When MnFeCo2 in P2/m (+3% strain along [100], no Poisson relaxation) is calculated with GGA-PBE, the mean Fermi velocity is 2.780 10⁵ m/s, the spin polarisation near the Fermi level is -11.93 %, the largest spin moment on one atom is 2.784 μB, the energy relative to the unstrained cell is 8.677 meV/atom and the uniaxial stress, positive in tension is 7.541 GPa.
We ran WC on TaTi3Si4 in Pm and found that its theoretical band gap is 0.00 eV.
When AlB3N4 in R3m (under 1 GPa) is calculated with rVV10, the theoretical smallest direct gap is 0.476 eV.
We ran GGA-PBEsol on InAlO3 in P63/mmc (+1% strain along [0001], no Poisson relaxation) and found that its lowest optical phonon at the zone centre (negative if imaginary) is 89.77 cm⁻¹, its mean electronic relative permittivity is 3.980, its long-wavelength refractive index (mean over directions) is 1.995 and its birefringence (extraordinary less ordinary index) is -0.050.
We ran HSE06@PBE on Mo2Se3Te in P3m1 and found that its theoretical band gap is 1.12 eV. Experiment gives Mo2Se3Te (alloy, P63/mmc) an optical gap of 1.42 eV (1 layer, photoluminescence peak).
When Au2Ta2P3Cl3 in Amm2 is calculated with MACE-MPA-0 (machine-learned potential), the bulk modulus is 58 GPa.
When RhPt2 in P-3m1 ((0001) plane strained biaxially by +1.5%) is calculated with GGA-PBE, the strain normal to the (0001) plane is -1.375 %.
When MgZnO2 in R-3m (-2.4% uniaxial strain along [1-100], other dimensions held) is calculated with GGA-PBEsol, the energy relative to the unstrained cell is 5.725 meV/atom and the uniaxial stress, positive in tension is -8.020 GPa.